Calculated properties

With PBEsol+U, we obtain for CrMgO4 (space group Cmcm) a computed band gap of 2.56 eV.
Calculations on Al2Fe7 (space group P-3m1) (+2.4% biaxial strain parallel to (0001)) with r²SCAN (remark: without LO-TO splitting) yield a highest zone-center phonon of 341 cm-1.
With BEEF-vdW, we obtain for Hf3STe5 (space group P3m1) a formation energy of -0.93 eV/atom.
Calculations on O2SSb2 (space group Pnnm) with r²SCAN+D3(BJ)-ATM yield a hole mass (harmonic mean over directions) of 0.619 m_e and a highest zone-centre vibration of the computed cell of 633.0 cm⁻¹.
When SeSn (orthorhombic (GeS-type, Pnma)) is measured, the smallest direct gap is 1.07 eV (single crystal, 20 K, photoreflectance). With HISS, we obtain for SeSn (space group P63mc) a computed smallest direct gap of 0.387 eV.
With BEEF-vdW, we obtain for Se2Sn (space group R-3m) (same cell size and shape as ZrSe2) a lowest optical phonon at the zone centre (negative if imaginary) of 103.5 cm⁻¹.
Measurements on InP (F-43m) find a volume of 25.27 Å³/atom (diffraction). Calculations on InP with TM yield a volume of 25.4 Å³/atom.
Calculations on GeMg4Pd2Sn (space group P-6m2) with r²SCAN yield a density of states within about 0.2 eV of the Fermi level of 0.229 states/eV per atom.
Experimentally, unstrained AgGaSe2 (I-42d) has a volume of 24.42 Å³/atom (diffraction). With GGA-PBEsol, we obtain for chalcopyrite AgGaSe2 (space group I-42d) (uniaxial [110] strain of +1.6%) a volume of 24.4 Å³/atom.
With PET-OMat-S (machine-learned potential), we obtain for NiCo2Si2 (space group P3m1) a bulk modulus of 194 GPa.
Calculations on Te2Ti (space group Fd-3m) with GGA-PBEsol (remark: without LO-TO splitting) yield a highest zone-center phonon of 255 cm-1.
Calculations on ScCu2GaO4 (space group P-3m1) with r²SCAN+D3(BJ)-ATM yield an electron effective mass of 0.50 m_e.
In experiments on unstrained Ag (P63/mmc), the volume is 18.04 Å³/atom (diffraction). Calculations on 4H-Ag (space group P63/mmc) (uniaxial [11-20] strain of -2.4%) with TM yield a volume of 16.7 Å³/atom.
Calculations on TlInSeBr6 (space group I-4) with HSE (remark: doubtful: the cell and its end members may not have kept one structure) yield an energy of mixing from Tl2SeBr6 and In2SeBr6 in the I4/m structure of 0.060 meV/atom.
With optB88-vdW, we obtain for Ti3Ru2Au (space group P4/mmm) a computed band gap of 0.00 eV.
As measured, OSr (Fm-3m) has a band gap of 5.8 eV. Calculations on OSr (space group P63/mmc) with HSE yield a computed band gap of 4.53 eV.
In experiments on BeLiP (P4/nmm), the volume is 13.15 Å³/atom (diffraction). Calculations on BeLiP (space group F-43m) with GGA-PBEsol yield a volume of 12.6 Å³/atom.
Calculations on MgSe4Tl2 (space group R-3m) (same cell size and shape as MgIn2Se4) with rVV10 (remark: without LO-TO splitting) yield a highest zone-center phonon of 238 cm-1.
With r²SCAN, we obtain for CuO (space group P42/mmc) (+2.4% uniaxial strain along [001]) a density of states within about 0.2 eV of the Fermi level of 0.557 states/eV per atom, a mean Fermi velocity of 2.992 10⁵ m/s, a Drude plasma energy (mean over directions) of 3.642 eV, a Drude plasma energy (in the basal plane) of 2.998 eV, a Drude plasma energy (along c) of 4.670 eV and a resistivity times mean free path, ρλ (mean over directions) of 12.07 10⁻¹⁶ Ω m².
With r²SCAN, we obtain for BiCu3S2Te2 (space group Cmm2) (remark: without LO-TO splitting) a highest zone-center phonon of 335 cm-1.
With SG4, we obtain for Mg5S4Te (space group I-4m2) (-2% biaxial strain parallel to (001)) a volume of 24.1 Å³/atom.
Calculations on NaVCl3 (space group P63/mmc) with PBEsol+SOC (remark: not the ground state) yield a magnetic moment of 0.60 μB/atom.
Calculations on CsF6GaSn (space group P1) with HSE (remark: doubtful: this method may have relaxed the cell to another structure than the given one) yield a lowest optical phonon at the zone centre (negative if imaginary) of 16.84 cm⁻¹.
With HSE, we obtain for BiHf2Nb (space group P4/mmm) an elastic constant C13 of 75.66 GPa, an elastic constant C33 of 223.5 GPa, an elastic constant C44 of 64.69 GPa, a Poisson's ratio (Hill average) of 0.275, a longitudinal speed of sound in a polycrystal of 4.101 km/s and a transverse speed of sound in a polycrystal of 2.286 km/s.